tetragonal Al$_2$CuRu [P4/mmm], -3% biaxial strain in (100), no Poisson relaxation
functional: DFT (PBEsol)
density of states N(E) averaged over approximately E$_F$ ± 0.2 eV: 0.287 states/eV per atom
average v$_F$: 6.748 10⁵ m/s
energy difference ΔE with respect to the unstrained lattice: 29.90 meV/atom
average in-plane stress (tensile positive): -13.31 GPa

hexagonal MoN$_2$Nb [P$\bar{6}$m2], at 10 GPa
functional: r2SCAN meta-GGA
density of states N(E) averaged over approximately E$_F$ ± 0.2 eV: 0.366 states/eV per atom

3R-NbSe$_2$ [R3m]
functional: PBE+D3(BJ)
density of states N(E) averaged over approximately E$_F$ ± 0.2 eV: 0.870 states/eV per atom
average v$_F$: 2.613 10⁵ m/s
unscreened plasma energy averaged over polarisation directions: 3.063 eV
bare in-plane plasma frequency ω$_p$,ab: 3.445 eV
ħω_p,c: 2.102 eV
(ρλ)_avg over directions: 15.91 10⁻¹⁶ Ω m²
observed: NbSe2 (P63/mmc): plasma energy = 2.71 eV (in the basal plane, conductivity sum rule to 8), plasma energy = 2.71 eV (in the basal plane, from the integrated optical conductivity, on a single crystal), plasma energy = 1.21 eV (along c, from the integrated optical conductivity, on a single crystal)

trigonal PdTe$_2$ [P$\bar{3}$m1]
functional: LDA (VWN)
density of states N(E) averaged over approximately E$_F$ ± 0.2 eV: 0.484 states/eV per atom
average v$_F$: 6.773 10⁵ m/s

rhombohedral GaInSe$_2$Te [R3m]
functional: PBE+D3(BJ)
density of states N(E) averaged over approximately E$_F$ ± 0.2 eV: 0.260 states/eV per atom

BaScInSi2 [Cmmm], -2.4% biaxial strain in the (001) plane
functional: DFT (PBE)
density of states N(E) averaged over approximately E$_F$ ± 0.2 eV: 0.569 states/eV per atom
average in-plane stress (tensile positive): -1.423 GPa

C15 Al$_2$Sc [Fd$\bar{3}$m]
functional: PBE+rVV10L
density of states N(E) averaged over approximately E$_F$ ± 0.2 eV: 0.617 states/eV per atom

monoclinic Au$_4$IO$_4$P [C2/m]
functional: DFT (PBEsol)
density of states N(E) averaged over approximately E$_F$ ± 0.2 eV: 0.489 states/eV per atom

rock-salt ScS [Fm-3m]
functional: DFT (PBE)
density of states N(E) averaged over approximately E$_F$ ± 0.2 eV: 0.544 states/eV per atom
average v$_F$: 7.106 10⁵ m/s

tetragonal Ga$_2$S$_2$Te [I4/mmm]
functional: WC
density of states N(E) averaged over approximately E$_F$ ± 0.2 eV: 0.691 states/eV per atom

D023 Al$_3$Ti [I4/mmm]
functional: DFT (PBE)
density of states N(E) averaged over approximately E$_F$ ± 0.2 eV: 0.346 states/eV per atom

tetragonal MnO$_6$Sr$_2$Ti [P4/mmm]
functional: DFT (PBEsol)
remark: doubtful
density of states N(E) averaged over approximately E$_F$ ± 0.2 eV: 0.050 states/eV per atom
spin polarization ratio near the Fermi energy: 99.91 %
highest spin moment of any atom: 2.314 Bohr magnetons